We ran CHGNet 0.3.0+D3(BJ) (machine-learned potential) on GaIn3P4 (space group R3m) (biaxial ε_∥ = -2.4%, (0001) plane) and found that its mean atomic volume is 23 Å³/atom. When In2Ni3PBr (space group R3m) (biaxial ε_∥ = -1%, (0001) plane) is calculated with PET-OMat-S (machine-learned potential), the mean atomic volume is 17 Å³/atom. We ran PBEsol on NbZrBa2O6 (space group P4/mmm) and found that its mean atomic volume is 14 Å³/atom. When Pt3Co3Fe2 (space group R-3m) is calculated with SevenNet-0 (machine-learned potential), the mean atomic volume is 13 Å³/atom. We ran rigid-ion Morse (force field) on argutite (germania) (biaxial ε_∥ = +2.25%, (110) plane) and found that its mean atomic volume is 10 Å³/atom. Experimentally, unstrained GeO2 (P42/mnm) has a volume of 9.26 Å³/atom (diffraction). We ran PBE+U on Co2InAlO5 (space group P63/mmc) and found that its mean atomic volume is 12 Å³/atom. We ran PBE on AuGeN (space group P63mc) and found that its mean atomic volume is 16 Å³/atom. We ran PBE on cubic barium stannate (space group Pm-3m) and found that its mean atomic volume is 15 Å³/atom. Experiment gives it a volume of 13.87 Å³/atom (diffraction).